Simulation summary

Calculations on RbLi2YCl6 in R-3, #148 with DD-RSH-CAM yield a calculated smallest direct gap of 9.069 eV.

With r2SCAN0, we obtain for Sn4GeTe5 in R-3m a calculated smallest direct gap of 0.755 eV.

With HSE06, we obtain for Cu2InGaO4 in R-3m, #166 a calculated smallest direct gap of 2.928 eV, a shear modulus (Hill average) of 46.02 GPa, a Young's modulus (Hill average) of 125.2 GPa, an elastic constant C11 of 200.9 GPa, an elastic constant C12 of 93.04 GPa and an elastic constant C13 of 103.4 GPa.

With DD-RSH-CAM, we obtain for C10H10F6ClN2P in C2/m, #12 (under +4.5% shear between [100] and [010]) (remark: doubtful: the differences between the cells may be largely numerical noise or rounding) a calculated smallest direct gap of 7.623 eV.

With HSE06, we obtain for Ge2Sn3ZnO6 in P4mm a calculated smallest direct gap of 1.661 eV.

With TM, we obtain for LiLuS2 in R-3m, #166 a calculated smallest direct gap of 3.116 eV.

With HSE06, we obtain for Sr4PBiSe in I4mm a calculated smallest direct gap of 0.772 eV.

Calculations on NaRa2ReO6 in Fm-3m, #225 with DSH yield a calculated smallest direct gap of 4.236 eV.

Calculations on RbLiPbF6 in P312, #149 with evGW@r2SCAN yield a calculated smallest direct gap of 8.866 eV.

With r2SCANh, we obtain for AgYIn2I6 in R3, #146 (same cell size and shape as KYIn2I6) a calculated smallest direct gap of 3.443 eV.

With TPSSh, we obtain for Zn8SeTe7 in Pmm2 (+2.4% shear strain between [100] and [001]) a calculated smallest direct gap of 1.734 eV and a median energy of the optical transitions of 5.229 eV.

With vdW-DF-cx, we obtain for Li3AcAs2 in P-3m1 a calculated smallest direct gap of 0.911 eV.

Calculations on B6NP5 in Pmm2, #25 with r2SCAN+D4 yield a calculated smallest direct gap of 1.111 eV.

Calculations on Ge2HfZrO6 in Pm with HSE06 yield a calculated smallest direct gap of 4.699 eV.

With LDA, we obtain for HfSn2S6 in P-31m a calculated smallest direct gap of 0.664 eV.

With HSE06, we obtain for Cd2Zn4S5Te in P3, #143 ((0001)-plane biaxial strain: -3%) a calculated smallest direct gap of 2.611 eV.

Calculations on Cs2Ag3I2Br3 in C2/m, #12 with DD-RSH-CAM yield a calculated smallest direct gap of 4.856 eV.

With HSE06, we obtain for SrPbHf2O6 in Imm2, #44 (+1.5% biaxial strain parallel to (100), zero out-of-plane strain) a calculated smallest direct gap of 5.061 eV, a median energy of the optical transitions of 8.806 eV, an energy relative to the unstrained cell of 6.810 meV/atom and a mean in-plane stress, positive in tension of 5.297 GPa.

Calculations on HgPb4SSe4 in R3m, #160 with r2SCAN yield a calculated smallest direct gap of 0.883 eV.

With r2SCAN+D4, we obtain for CBr4N2S3 in Pna21 a calculated smallest direct gap of 1.489 eV.

With HSE06, we obtain for Ga2SnTe in I-42d, #122 (ε_[100] = +1.5%, uniaxial) a calculated smallest direct gap of 0.539 eV.

With HSE06, we obtain for CdPb4S5 in I4/mmm, #139 (ε_[100] = +2%, uniaxial) a calculated smallest direct gap of 1.319 eV, an energy relative to the unstrained cell of 1.875 meV/atom and a uniaxial stress, positive in tension of 1.232 GPa.

With HSE06, we obtain for MgPb3S2Se2 in R-3m, #166 a calculated smallest direct gap of 1.096 eV and a hole mass (harmonic mean over directions) of 0.205 m_e.

Calculations on rhodochrosite (MnCO3) (ε_[0001] = +1%, uniaxial) with PBEsol yield a calculated smallest direct gap of 2.143 eV.

With HSE06+D3, we obtain for XeF4 in I4/m, #87 (under +1.5% shear between [001] and [110]) a calculated smallest direct gap of 5.393 eV, an energy relative to the unstrained cell of 0.274 meV/atom and a shear stress of 0.032 GPa.

With r2SCAN+D4+SOC, we obtain for C10H10O4Te2 in P-1, #2 (P = 0.5 GPa) a calculated smallest direct gap of 2.947 eV.

With HSE06, we obtain for BaAgPSe4 in I-4, #82 (same cell size and shape as BaAgPS4) a calculated smallest direct gap of 2.335 eV and a median energy of the optical transitions of 6.369 eV.

With LDA, we obtain for W3MoS8 in Imm2, #44 a calculated smallest direct gap of 1.590 eV. In experiments on Mo0.25W0.75S2 (alloy, P63/mmc), the band gap is 2.27 eV (1 layer, 300 K, scanning tunnelling spectroscopy).

With HSE06, we obtain for SrBi2O6 in P-31m, #162 (ε_[11-20] = +1%, uniaxial) a calculated smallest direct gap of 2.795 eV and a median energy of the optical transitions of 8.638 eV.

Calculations on Hg3Be5S7Se in P3m1, #156 ((10-10)-plane biaxial strain: +0.8%) with CAM-B3LYP yield a calculated smallest direct gap of 3.989 eV.

With HSEsol, we obtain for C14H12N2O4 in P-1, #2 a calculated smallest direct gap of 4.003 eV.

With HSE06, we obtain for Sc6WO12 in R-3, #148 a calculated smallest direct gap of 4.753 eV.